{"compound": "Cu2 Li1 S4 Sb1", "space_group": "I-42m, tetragonal", "method": "hybrid DFT (HSE06)", "average electron effective mass [m0]": 0.27}
{"compound": "TaNi6Zn", "space_group": "P-6m2", "method": "DFT (r2SCAN)", "unit-cell parameter a [Å]": 5.100, "c lattice constant [Å]": 4.090, "density [g/cm^3]": 10.79, "avg. NN distance r_NN [Å]": 2.496}
{"compound": "Li5InF8", "space_group": "I-4m2", "method": "DFT (r2SCAN)", "frequency of the lowest Γ-point optical mode (negative values denote imaginary frequencies) [cm-1]": 75.64}
{"compound": "Cd3 Hg1 Pt4", "space_group": "I4/mmm, tetragonal", "method": "DFT (PBEsol)", "bulk modulus B [GPa]": 171}
{"compound": "Al1 F4 Ga1 In2 O4", "space_group": "Cm, monoclinic", "method": "DFT (PBEsol)", "mean separation ⟨d⟩ between gallium and its 5 closest neighbors [Å]": 1.953, "mean separation ⟨d⟩ between indium and its 5 closest neighbors [Å]": 2.062}
{"compound": "Ga1 In3 N3 Sb1", "space_group": "Pmm2, orthorhombic", "method": "MACE-MPA-0 (machine-learned potential)", "mean atomic volume [Å³ per atom]": 18.1}
{"compound": "Al1 Ga4 P5", "space_group": "I-4, tetragonal", "method": "DFT (PBEsol)", "bulk modulus B [GPa]": 85}
{"compound": "Cl5 Cs2 Ga1", "space_group": "I4mm, tetragonal", "method": "DFT (r2SCAN)", "average electron effective mass [m0]": 0.70}
{"compound": "Mg2 S1 Te1", "space_group": "R3m, rhombohedral", "method": "PBEsol+D3", "energy relative to the P3m1 phase [meV per atom]": 9.22}
{"compound": "Cs1 In1 S2", "space_group": "I-4m2, tetragonal", "method": "SG4", "average electron effective mass [m0]": 0.24}
{"compound": "As6 Hf4 Pb1 Sn1", "space_group": "I-42m, tetragonal", "system": "with the lattice vectors of Hf4PbGeAs6", "method": "DFT (r2SCAN)", "remark": "without LO-TO splitting", "highest phonon wavenumber at q = 0 (without LO–TO splitting) [cm-1]": 248}
{"compound": "Ti3C2Sn MAX phase", "method": "DFT (r2SCAN)", "heat of formation [eV/atom]": -0.94}
{"compound": "Ba2 Bi2 O2 S3", "space_group": "C2/m, monoclinic", "system": "(100) in-plane biaxial strain of -2.25%", "method": "DFT (r2SCAN)", "strain energy [meV per atom]": 6.170, "mean biaxial stress (tension positive) [GPa]": -1.827}
{"compound": "In", "space_group": "I4/mmm", "system": "+1.6% uniaxial strain along [110]", "method": "DFT (r2SCAN)", "electronic density of states near the Fermi level (within about 0.2 eV) [states/eV per atom]": 0.404, "mean Fermi velocity ⟨v_F⟩ [10⁵ m/s]": 16.49, "orientationally averaged unscreened plasma frequency [eV]": 10.53, "ρ_0λ averaged over transport directions [10⁻¹⁶ Ω m²]": 7.590, "strain energy [meV per atom]": 1.117, "σ_uniaxial (tensile > 0) [GPa]": 0.688, "experiment": "unstrained In (I4/mmm): plasma energy 10.9 eV (unrestricted Drude plus two-Lorentz fit)"}
{"compound": "Ge3 Si2 Sr3 Zn1", "space_group": "P-62m, hexagonal", "method": "DFT-LDA", "electronic density of states near the Fermi level (within about 0.2 eV) [states/eV per atom]": 0.353}
{"compound": "Mg3 O4 Zn1", "space_group": "P4/mmm, tetragonal", "system": "-3% uniaxial deformation along [100]", "method": "r2SCAN+D4", "calculated min. direct gap [eV]": 4.341}